DFT results

According to r2SCAN, the (1 0 0) surface plane of orthorhombic CaLa5Au6 (Immm) (thickness t = 7.9 Å) has a mean density of states in a window of roughly ±0.2 eV centred on E_F of 0.788 states/eV per atom.
At the r2SCAN level, the (0 1 0) surface plane of orthorhombic RuCo2Ni2Al5 (Amm2) (thickness t = 6.0 Å) shows a magnetic moment of 0.2 μB/atom.
At the LDA level, the S_{O} defect (site 1 of 8) in monoclinic HfTiGe2O8 (Pm) (6.25% S-doped) shows a computed largest eigenvalue gap in the neighborhood of the Fermi level of 1.208 eV and a computed energy gap between occupied and unoccupied states of 1.208 eV.
According to HSE12s, the (11-20) surface plane of rhombohedral SrMgPd4Sn2 (R-3m) (thickness t = 4.5 Å) has a computed band gap of 0.0 eV.
At the r2SCAN level, the Bi_{Mn} defect in monoclinic MnIn2S2Se2 (Cm) (substituted fraction x = 1/4) (remark: doubtful: it includes the strain energy of another functional's geometry) shows an energy of substitution of 1.8 eV.
According to r2SCAN, the Vac_{Pd}^0 defect (site 4 of 4) in tetragonal Pd9In2Sb (P4/mmm) (supercell of 24 atoms) has a mean density of states in a window of roughly ±0.4 eV centred on E_F of 0.517 states/eV per atom.
According to r2SCAN, the (110) surface of CuAuSn (F-43m) (6.4 Å film) has a workfunction of 4.5 eV.
According to HSEsol, the (1 0 0) surface plane of tetragonal CsKS (P4/nmm) (thickness t = 12.6 Å) has a computed band gap of 2.4 eV.
According to LDA, the Vac_{Al}^0 defect (next to 1 P and 3 Sb) in rhombohedral Al4PAsSb2 (R3m) (supercell of 32 atoms) (remark: doubtful) has a total spin magnetic moment of the cell of 0.175 μ_B and a largest atomic spin magnetic moment of 0.034 μ_B.
At the r2SCAN+D3(BJ)-ATM level, the (0 1 0) surface plane of orthorhombic Pd4Au3 (Immm) (thickness t = 9.9 Å) shows a mean density of states in a window of roughly ±0.2 eV centred on E_F of 1.087 states/eV per atom.
At the PBEsol level, the (1 1 1) surface plane of face-centered cubic Pd (thickness t = 4.5 Å) shows a workfunction of 5.4 eV. In the lab, the (111) surface of Pd (Fm-3m) shows a work function of 5.55 eV ((111) face).
At the PBEsol level, trigonal Cs2LiCrBr6 (P-3m1) (remark: without LO-TO splitting) shows an ω_max(Γ) of 336 1/cm.